## ordered CoSi₀.₇₅Ge₁.₂₅ (space group No. 215)
r²SCAN results
incompressibility: 150 GPa

## In2GaAlSb4 (space group Amm2)
GGA-PBEsol results
isotropic shear modulus μ (Hill approximation): 23.92 GPa
Young's modulus (Voigt–Reuss–Hill average): 61.35 GPa
ν_VRH: 0.282
empirically predicted hardness HV: 3.613 GPa
speed of sound (longitudinal, polycrystalline): 3.844 km/s
transverse elastic wave velocity in the polycrystal: 2.118 km/s

## CaCo₂Ge₂ (space group No. 139)
HSE results
electronic DOS in a window of about ±0.2 eV centered on the Fermi energy: 0.215 states/eV per atom

## GdY₅Ag₄Al₂ (space group No. 139)
GGA-PBEsol results
magnetization M: 0.6 μB/atom

## monoclinic wolframite-type CuWO4 (space group P2/c)
GGA-PBEsol results
remark: not the ground state
magnetization M: 0.2 μB/atom

## In₄NPAs₂ (space group No. 160)
SevenNet-0 (machine-learned potential) results
elastic stiffness coefficient c44: 10.85 GPa
ν_VRH: 0.364
empirically predicted hardness HV: 2.491 GPa
speed of sound (longitudinal, polycrystalline): 3.772 km/s
transverse elastic wave velocity in the polycrystal: 1.746 km/s
θD from the mean sound velocity: 200.0 K

## ZrOHI (space group No. 166), under 2 GPa pressure
rVV10 results
lowest q = 0 optical phonon frequency ν_opt (minus sign if imaginary): 57.06 1/cm

## CaSnSSe (space group No. 25)
PET-OMAD-S (machine-learned potential) results
incompressibility: 44 GPa

## Zr₃S₂Se₄ (space group No. 146), uniaxial strain ε = +1% along [0001]
HSE06+D3 results
calculated band gap: 1.2 eV

## BaS₂ (space group No. 71), biaxially strained by +2.4% in the (010) plane
GGA-PBEsol results
volume per atom: 30 Å3/atom
lab value: unstrained BaS2 (C2/c): volume 29.04 Å³/atom (diffraction)

## Cd6Te5Se (space group Cm)
HSE results
formation energy per atom: -0.6 eV per atom

## ZrTi₂ZnIn₂ (space group No. 139)
PET-OMat-S (machine-learned potential) results
remark: without LO-TO splitting
maximum zone-center phonon frequency (no LO-TO splitting): 242 1/cm